{"compound": "AlAuSr₂", "space_group": "R3m", "method": "PET-MAD-S 1.6 (machine-learned potential)", "G_VRH [GPa]": 15.95, "Hill-averaged Young's modulus [GPa]": 41.17, "elastic constant C11 [GPa]": 59.18, "elastic constant C12 [GPa]": 25.72, "elastic constant C13 [GPa]": 20.63, "elastic constant C33 [GPa]": 45.71}
{"compound": "alpha-SnS", "system": "Ir-on-Sn substitution, 1 of 16 replaced", "method": "HSE06", "theoretical largest gap near EF [eV]": 0.926, "theoretical HOMO-LUMO gap [eV]": 0.926, "total magnetic moment per cell [μ_B]": 1, "largest atomic spin magnetic moment [μ_B]": 0.498, "expt.": "undoped SnS (alpha-SnS, orthorhombic Pnma): band gap = 1.05 eV"}
{"compound": "ordered Sn₀.₅Ge₀.₁₂₅Si₀.₃₇₅", "space_group": "R3m", "system": "neutral Si-site vacancy (next to 3 Si and 1 Sn), 32 atoms per supercell, pure elements as reference", "method": "r2SCAN", "E_f [eV]": -0.33}
{"compound": "CoFe₂Mn(112̄0) surface", "space_group": "P6̄m2", "system": "6.1 Å thick layer", "method": "r2SCAN", "remark": "doubtful", "work function φ [eV]": 3.84}
{"compound": "ordered InAs₀.₅Sb₀.₅", "space_group": "I4̄2d", "method": "r2SCAN", "G_VRH [GPa]": 25.24, "Hill-averaged Young's modulus [GPa]": 64.75, "elastic constant C11 [GPa]": 72.17, "elastic constant C12 [GPa]": 38.42, "elastic constant C13 [GPa]": 38.71, "elastic constant C33 [GPa]": 71.48}
{"compound": "Ta₂Hf₃S₅Se₅", "space_group": "P3m1", "system": "I-on-S substitution (site 1 of 5), 1 of 15 replaced", "method": "LDA", "remark": "doubtful: it includes the strain energy of another functional's geometry", "substitution energy E_sub [eV]": 0.31}
{"compound": "GaY₈Ge₃Te₄", "space_group": "R3̄m", "method": "vdW-DF3-opt2", "DOS near EF (about ±0.4 eV) [states/eV per atom]": 0.452}
{"compound": "CoRuHfSc", "space_group": "P4mm", "method": "PBEsol", "remark": "without LO-TO splitting", "highest-frequency Γ mode without LO–TO splitting [cm-1]": 284}
{"compound": "Au₂K₂Cs(100) surface", "space_group": "Cmc2₁", "system": "10.3 Å thick layer", "method": "r²SCAN+SOC", "work function φ [eV]": 2.08}
{"compound": "cubic SnBaO₃", "system": "Gd-on-Ba substitution, 25% Gd-doped", "method": "r2SCAN", "theoretical largest gap near EF [eV]": 1.847, "theoretical HOMO-LUMO gap [eV]": 0.000, "expt.": "undoped SnBaO3 (perovskite, Pm-3m): band gap = 3.1 eV"}
{"compound": "Be₃MnSe₄", "space_group": "P4̄3m", "method": "HSE03", "remark": "not the ground state", "magnetic moment per atom [μ_B/atom]": 0.62}
{"compound": "VTi₂C₃", "space_group": "I4/mmm", "method": "r²SCAN+rVV10", "DOS near EF (about ±0.4 eV) [states/eV per atom]": 0.344}
{"compound": "B11 TiAu", "space_group": "P4/nmm", "system": "Y substituting for Ti, 1 in 16", "method": "r²SCAN+rVV10+SOC", "DOS near EF (about ±0.4 eV) [states/eV per atom]": 0.596}
{"compound": "Sr2RhPd3In4", "space_group": "C222", "system": "Cd substituting for In (site 2 of 3), 1 in 12", "method": "r2SCAN", "a [Å]": 6.457, "lattice parameter b [Å]": 6.481, "cell parameter along the c axis [Å]": 11.03, "avg. dopant–NN distance (4 neighbors) [Å]": 2.760, "per-atom volume change ΔV/V0 [%]": -0.140}
{"compound": "Zn₂Au₂Sr(100) surface", "space_group": "I4/mmm", "system": "6.3 Å thick layer", "method": "optB86b-vdW", "remark": "doubtful", "DOS near EF (about ±0.2 eV) [states/eV per atom]": 0.381}
{"compound": "ordered Cs₀.₅K₀.₅NaTe", "space_group": "C2/m", "system": "Pb-on-Na substitution, 1 of 8 replaced", "method": "PBEsol", "substitution energy E_sub [eV]": 1.96}
{"compound": "BiSbGeO5", "space_group": "Cm", "method": "r2SCAN", "volume per atom [A^3/atom]": 14.5}
{"compound": "NbW₂TiSe₈", "space_group": "P6̄m2", "system": "In-on-W substitution, 12.5% In-doped", "method": "rVV10", "DOS near EF (about ±0.4 eV) [states/eV per atom]": 0.533}
{"compound": "AlAg₂ZnBa₄", "space_group": "Pmm2", "method": "GAM", "remark": "doubtful: it includes the strain energy of another functional's geometry", "enthalpy of formation [eV atom⁻¹]": 0.18}
{"compound": "TiFeNiAl", "space_group": "F-43m", "system": "neutral Fe vacancy, 32-atom cell", "method": "r2SCAN", "remark": "doubtful", "average displacement of first-nearest-neighbor atoms away from the defect site [Å]": -0.024, "displacement d_max of the most displaced host atom [Å]": 0.055}
{"compound": "Si₁₁C", "space_group": "P3m1", "method": "vdW-DF-cx", "DOS near EF (about ±0.4 eV) [states/eV per atom]": 0.081}
{"compound": "WTi8CrC10", "space_group": "C2/m", "method": "r²SCAN+rVV10", "DOS near EF (about ±0.4 eV) [states/eV per atom]": 0.221, "spin polarization near the Fermi level [%]": 9.70, "largest atomic spin magnetic moment [μ_B]": 2.129}
{"compound": "NiCo₂Si₃", "space_group": "P3̄m1", "method": "AM05", "remark": "doubtful: it includes the strain energy of another functional's geometry", "enthalpy of formation [eV atom⁻¹]": -0.56}
{"compound": "Ga5AlN3Sb3", "space_group": "Cm", "system": "neutral O interstitial, 36-atom cell, from the pure elements", "method": "LAK", "remark": "doubtful: it includes the strain energy of another functional's geometry", "E_f [eV]": -2.78}
{"compound": "Sr2Cu", "space_group": "I4/mcm", "system": "Mn substituting for Cu, 1 in 8", "method": "LDA", "DOS near EF (about ±0.4 eV) [states/eV per atom]": 0.881, "spin polarization near the Fermi level [%]": -11.58, "total magnetic moment per cell [μ_B]": 3.717, "largest atomic spin magnetic moment [μ_B]": 3.784}
{"compound": "ZnCuPt₂Sc₄", "system": "(112̄0)-oriented slab, roughly 9 Å in thickness, a {110} face of the cubic parent, outermost copper substituted with iron", "method": "PBEsol", "work function φ [eV]": 3.61}
{"compound": "Pt₂ZrS₂Se₄", "space_group": "Cm", "system": "nanosheet, 2L", "method": "TASK", "remark": "doubtful", "electron affinity χ [eV]": 4.70}
{"compound": "Sn4Hf3ZrS12", "space_group": "Pm", "method": "PET-OMAD-S (machine-learned potential)", "enthalpy of formation [eV atom⁻¹]": -1.17}
{"compound": "AgPt₄", "space_group": "I4/m", "method": "PET-OMAD-S (machine-learned potential)", "volume per atom [A^3/atom]": 15.3}
{"compound": "Ti₂NbHf₃C₆", "space_group": "C2/m", "system": "neutral Hf on the Ti site, 24 atoms per supercell, pure elements as reference", "method": "PBEsol", "E_f [eV]": -0.12}
{"compound": "BiIrSrBaO₆", "space_group": "P1", "method": "LDA", "theoretical bandgap [eV]": 0.00}
{"compound": "Sr-hardystonite (ZnSr₂Si₂O₇)", "system": "In-on-Zn substitution, 1 of 4 replaced", "method": "PBEsol", "theoretical largest gap near EF [eV]": 3.031, "theoretical HOMO-LUMO gap [eV]": 0.000}